Computed values

GGA-PBEsol run on MgCdZnS3 (space group R3m, No. 160), uniaxial [11-20] strain of -1% finished: E_strain = 0.411 meV/atom, σ_uniaxial (tensile > 0) = -0.597 GPa
r²SCAN+SOC run on ZrNi5 (space group Cmmm, No. 65), uniaxial [010] strain of +0.8% finished: volume = 12.1 Å³/atom
r²SCAN run on FePt2Ni (space group P4/mmm, No. 123), biaxially strained by +1% in the (001) plane, cell otherwise fixed finished: net magnetic moment μ = 1.30 μB/atom
r²SCAN run on MgInAlS4 (space group I-4, No. 82) finished: electron band mass = 0.32 m₀
GGA-PBEsol run on SrPd2P4 (space group I4/mmm, No. 139) finished: mean density of states in a window of roughly ±0.2 eV centred on EF = 0.180 states/eV per atom, arithmetic mean of the Voigt and Reuss shear moduli = 35.49 GPa, modulus of elasticity (Hill average) = 95.73 GPa, stiffness matrix element C11 = 189.2 GPa, stiffness matrix element C12 = 51.77 GPa, stiffness matrix element C13 = 78.15 GPa
PET-OMat-S (machine-learned potential) run on InAl2P2N (space group I-4m2) finished: bulk modulus B = 92 GPa
GGA-PBEsol run on gallium antimonide-I, -3% (110) biaxial strain finished: computed band gap = 0.00 eV [measured: unstrained GaSb (F-43m): band gap = 0.67 eV]
GGA-PBEsol run on WZr3Si3Ge (space group Pm, No. 6) finished: mean bond length between the Zr site and its 12 nearest neighbours = 2.986 Å
GGA-PBEsol run on ordered Mg0.5Hg0.5S0.25Se0.75 (space group P3m1, No. 156), at the lattice parameters of Cd2Hg2SSe3 (remark: doubtful: the gap is so narrow that the bands may be crossed or inverted) finished: computed Eg^dir = 0.080 eV
HSE06 run on SrLaNaSSe2 (space group Cmcm, No. 63) finished: volume = 27.6 Å³/atom
PET-OMat-S (machine-learned potential) run on Ga2Al2NSb3 (space group R3m, No. 160) (remark: without LO-TO splitting) finished: ω_max(Γ) = 676 cm^-1
r²SCAN run on TlGaCl6 (space group R-3, No. 148) finished: hole effective mass (harmonic mean over directions) = 1.969 m₀, highest Γ-point phonon frequency of the simulation cell = 297.9 cm^-1
MS2 run on MoAs (molybdenum monoarsenide) (space group P-6m2, No. 187) finished: computed band gap = 0.00 eV
r²SCAN+SOC run on Hf2Au2CuZnAl2 (space group P-4m2, No. 115) (remark: doubtful: it includes the strain energy of another functional's geometry) finished: ΔEf = -0.38 eV atom⁻¹
GGA-PBEsol run on BaAuGa3 (space group I4mm) finished: ρ0λ within the basal plane = 11.52 10⁻¹⁶ Ω m², ρ0λ along c = 21.11 10⁻¹⁶ Ω m², VRH Poisson's ratio = 0.288, vL (polycrystal) = 3.618 km s⁻¹, polycrystalline transverse sound velocity = 1.975 km s⁻¹, ΘD (elastic) = 234.1 K
rMS-RPBEl run on La2MgZnN (space group P4/mmm, No. 123), at 4.5 GPa finished: volume = 21.5 Å³/atom
GGA-PBEsol run on Y3Pt2NiGa3 (space group P-62m, No. 189) (remark: without LO-TO splitting) finished: ω_max(Γ) = 209 cm^-1
GGA-PBEsol run on Sr2ZnO3 (space group Pnma, No. 62), biaxially strained by +2% in the (100) plane, cell otherwise fixed (remark: without LO-TO splitting) finished: ω_max(Γ) = 509 cm^-1
MS1 run on Sc3InS6 (space group R3, No. 146) finished: volume = 21.9 Å³/atom
r²SCAN run on ZrCo3Si2 (space group P6/mmm, No. 191) finished: minimum optical phonon frequency ω_min at the Γ point (imaginary modes negative) = -29.88 cm^-1
r²SCAN+SOC run on D1a WNi4, uniaxial [110] strain of -1.2% finished: computed band gap = 0.00 eV
r²SCAN run on TaFePtPd (space group I-4m2), -1% biaxial strain in the (001) plane finished: volume = 14.7 Å³/atom
r²SCAN run on VTaO4 (space group F222) (remark: not the ground state) finished: ΔEf = -2.87 eV atom⁻¹
HSE06 run on MgIn2SeS3 (space group P1, No. 1) finished: computed band gap = 2.75 eV